DFT results

As measured, PbSnO3 (Fd-3m) at ambient pressure has a band gap of 2.8 eV (powder, UV-vis diffuse reflectance). When cubic perovskite lead metastannate (at 2.5 GPa) is calculated with DFT-HSE06, the computed lowest direct bandgap is 4.162 eV.
We ran DFT-r2SCAN on Rh3Si2Se2 (R-3m) and found that its mass density is 7.676 g/cc, its mean nearest-neighbour (NN) spacing is 2.443 Å, its unit-cell parameter a is 5.516 Å, its unit-cell parameter c is 12.88 Å and its mean first-shell distance at the Si site is 2.688 Å.
When SnSiO4 (P-421m) (on the lattice of SnGeO4) is calculated with HSE06@PBE, the computed energy gap is 2.58 eV.
When S5Se3Sn4 (Cm, no. 8) (Cm order with 33% unlike pairs) is calculated with PBE+D3(BJ) (remark: doubtful), the m_e* is 0.31 m0.